AM05 predicts that orthorhombic K2NaFeO3 (Cmme) has a maximum site-projected spin moment of 3.534 μ_B. DFT-r2SCAN predicts that Bi substituting for Cu in delafossite LaCuO2 (R-3m) (1 in 8) (remark: doubtful: the result may have an error that comes from the set-up or the analysis) has a maximum site-projected spin moment of 0.287 μ_B. r2SCAN+rVV10 gives Cl substituting for O (site 2 of 3) in La2WO6 (P21/c) (8.33% Cl) (remark: doubtful: differences from other cells or methods may come from unequal k-meshes, smearings or other settings) a maximum site-projected spin moment of 0.348 μ_B. r2SCAN+rVV10 gives a (11-20) slab of hexagonal KCrO2 (P63/mmc) (6.1-Å-thick slab) (remark: not the ground state) a maximum site-projected spin moment of 2.582 μ_B. DFT-HSE06 gives a sheet of rhombohedral MnS2 (R-3m) (2 layers thick) a maximum site-projected spin moment of 3.427 μ_B. SCAN+rVV10 gives a sheet of MnSn2O2Cl2 (C2/m) (2 layers) (remark: not the ground state) a maximum site-projected spin moment of 4.493 μ_B. HSE12 predicts that rhombohedral LiDySe2 (R-3m) has a maximum site-projected spin moment of 4.899 μ_B. r2SCAN+rVV10 predicts that a (100) slab of monoclinic BaMnAs2O8 (C2/m) (8.1-Å-thick slab) (remark: not the ground state) has a maximum site-projected spin moment of 2.219 μ_B. HSEsol predicts that the (110) surface of NiAlS2 (I-42d) (7.3 Å film) has a maximum site-projected spin moment of 0.973 μ_B. PBEsol+SOC gives monoclinic Li3VF6 (C2/c) a maximum site-projected spin moment of 1.846 μ_B and a max. abs. orbital moment on a single atom of 0.150 μ_B. r2SCAN+rVV10 gives a (010) slab of monoclinic Rb2NaMnO4 (P21/m) (11.9-Å-thick slab) a maximum site-projected spin moment of 1.533 μ_B. r2SCAN+rVV10 gives rhombohedral Sr3InCrO6 (R-3c) (remark: not the ground state) a maximum site-projected spin moment of 2.535 μ_B. DFT-PBEsol predicts that triclinic Li3Tl12SF14 (P1) has a maximum site-projected spin moment of 0.345 μ_B. DFT-PBEsol gives Zn substituting for In in Sc3In2Al2N7 (R-3m) (16.7% Zn) (remark: doubtful) a maximum site-projected spin moment of 0.043 μ_B. DFT-r2SCAN gives CuTa2O6 (Imm2) a maximum site-projected spin moment of 0.665 μ_B. DFT-HSE06 predicts that Li substituting for Mg in CsKMgPb (P21/m) (1 in 8) (remark: doubtful: the result may have an error that comes from the set-up or the analysis) has a maximum site-projected spin moment of 0.158 μ_B. DFT-PBEsol gives monoclinic CaV2O5 (P21/m) (remark: doubtful: it relaxed to a cell whose proportions differ from the given one's by over 8%) a maximum site-projected spin moment of 0.691 μ_B. DFT-HSE06 gives monoclinic VPt3Se8 (P2/m) a maximum site-projected spin moment of 1.902 μ_B. HISS predicts that a (100) slab of orthorhombic Cs2RbMnO4 (Imm2) (15.7-Å-thick slab) has a maximum site-projected spin moment of 1.710 μ_B. N12 predicts that tetragonal TiVMo2O10 (P4) has a maximum site-projected spin moment of 0.849 μ_B. DFT-HSE06 predicts that the (001) surface of LiFeSn2O6 (C2/c) (5.5 Å film) (remark: not the ground state; doubtful: the result may have an error that comes from the set-up or the analysis) has a maximum site-projected spin moment of 4.001 μ_B. DFT-PBEsol gives rhombohedral CuCrS2 (R3m) a maximum site-projected spin moment of 2.660 μ_B. Experimentally, it has an ordered moment of 2.37 μB (for Cr, by neutron diffraction). DFT (LDA) predicts that monoclinic Ba3IrO6 (C2/m) has a maximum site-projected spin moment of 1.030 μ_B. DFT-r2SCAN predicts that triclinic MnVP2O8F2 (P-1) has a maximum site-projected spin moment of 3.423 μ_B. rVV10 gives a sheet of triclinic AuCoF6 (P-1) (2 layers thick) a maximum site-projected spin moment of 2.851 μ_B. DFT-HSE06 gives rhombohedral InNiO3 (R3c) a maximum site-projected spin moment of 1.187 μ_B. r2SCAN+D3(BJ) gives a sheet of monoclinic VSn2S5Se (Cm) (2 layers thick) a maximum site-projected spin moment of 1.255 μ_B. DFT-HSE06 gives the (010) surface of Ca5MnP4 (Cm) (8.1 Å film) (remark: not the ground state) a maximum site-projected spin moment of 4.243 μ_B. r2SCAN+SOC gives PrAsTe (Pnma) a maximum site-projected spin moment of 1.888 μ_B and a max. abs. orbital moment on a single atom of 0.369 μ_B. DFT-HSE06 predicts that a (11-20) slab of trigonal Co3PdNi2 (P3m1) (7.6-Å-thick slab) has a maximum site-projected spin moment of 2.377 μ_B. HISS gives a (100) slab of tetragonal Cs2CuMnCl6 (I4/mmm) (7.2-Å-thick slab) a maximum site-projected spin moment of 4.118 μ_B. DFT-PBEsol gives monoclinic CaMnF5 (C2/c) (remark: not the ground state) a maximum site-projected spin moment of 3.310 μ_B.